formula; symmetry; system; measured; method; result
Ag8InSn3; Imm2; -; -; r2SCAN; ΔH_f 0.04 eV per atom
CsNaHgSe2; I-4m2; -; -; PBEsol; calculated smallest valence-to-conduction band gap at the same k-point 0.527 eV
CaAuZn2Sn; I4mm; on the lattice of CaAuZn2Ge; -; MACE-MPA-0 (machine-learned potential); lowest q = 0 optical phonon frequency ν_opt (minus sign if imaginary) 42.09 cm-1
Ca2CoO3; Immm; -; Ca2CoO3 (Cm): volume = 19.71 Å³/atom (diffraction); PBEsol; atomic volume 11.8 Å^3/atom